First-principles data

r2SCAN+rVV10 predicts that Au2InGaTe4 in I-42m has a V/N of 31 Å3/atom.
DFT (r2SCAN) gives Pu3PN3 in R-3 a V/N of 18 Å3/atom.
r2SCAN+U+rVV10 predicts that (NH4)2Mn3(P2O7)2·2H2O in P21/c has a V/N of 10 Å3/atom. As measured, (NH4)2Mn3(P2O7)2·2H2O (P21/c) has a volume of 9.97 Å³/atom (293 K, diffraction).
DFT (r2SCAN) predicts that Sc4NCl5 in C2/m has a V/N of 19 Å3/atom.